First-principles data

As measured, BaIn2O4 (P21/c) has a volume of 14.68 Å³/atom (diffraction). Calculations on monoclinic BaIn2O4 (space group P21/c) with LAK yield a volume of 15.3 Å³/atom.
Calculations on triclinic NaYbP2S6 (space group P-1) with r2SCAN+rVV10 yield a volume of 21.9 Å³/atom.
Calculations on Cs2SnI6 double perovskite with r2SCAN0 yield a calculated least direct gap of 1.90 eV.
With PBE, we obtain for Sb2O5 (space group C2/c) a calculated least direct gap of 0.59 eV.
With optB86b-vdW, we obtain for orthorhombic Ba3Tb2P4S16 (space group Pbcn) a formation energy of -1.26 eV/atom.
Measurements on Ag5IO6 (R-3c) find a = 5.937, c = 32.147 Å (diffraction). Calculations on rhombohedral Ag5IO6 (space group R-3c) with BLYP yield a lattice constant a of 6.163 Å and a lattice constant c of 33.222 Å.
When TiC (Fm-3m) is measured, the C44 is 175 GPa. Calculations on rock-salt TiC (space group Fm-3m) with BLYP yield an elastic constant C33 of 454 GPa, an elastic constant C44 of 167 GPa and an elastic constant C66 of 167 GPa.
Calculations on red bronze KMo3O9 (space group C2/m) with r²SCAN yield a lattice constant a of 14.637 Å, a lattice constant b of 7.665 Å and a cell angle β of 92.64 degrees.
Calculations on SrHI3O9 (space group P21/c) with HSEsol yield a calculated band gap of 4.57 eV.
Experimentally, BiCuOSe (P4/nmm) has a = 3.928, c = 8.931 Å (tetragonal layered, LaFeAsO-type, 298 K, powder XRD). With r²SCAN, we obtain for tetragonal BiCuOSe (space group P4/nmm) a lattice constant a of 3.916 Å and a lattice constant c of 9.035 Å.
As measured, ScAl3 (Pm-3m) has a = 4.103 Å (L12 ordered cubic, 300 K). With r²SCAN, we obtain for L12 ScAl3 a lattice constant a of 4.089 Å.
Experimentally, CuO (C2/c) has an ordered moment of 0.6 μB (for Cu, approximate). With RPBE, we obtain for monoclinic CuO a spin moment of Cu of 0.14 μB.